Simulation summary

monoclinic CaBiS2Cl in No. 12; r2SCAN; formation energy from the elements: -1.5 eV/atom
monoclinic niobium molybdenum sulfide NbMo3S8 in No. 8, ultrathin sheet, 1 layer thick; HSE06+D3(BJ) (remark: doubtful: it includes the strain energy of another functional's geometry); formation energy from the elements: -1.0 eV/atom
CoNiAs in P-62m; MACE-MPA-0 (machine-learned potential); formation energy from the elements: -0.2 eV/atom
alpha-V2O5 in Pmmn; HSE06 (remark: doubtful: it relaxed to a cell whose proportions differ from the given one's by over 8%); formation energy from the elements: -2.4 eV/atom [experiment: formation enthalpy = -1551 kJ/mol (powder, 298 K, standard enthalpy quoted from the CRC Handbook)]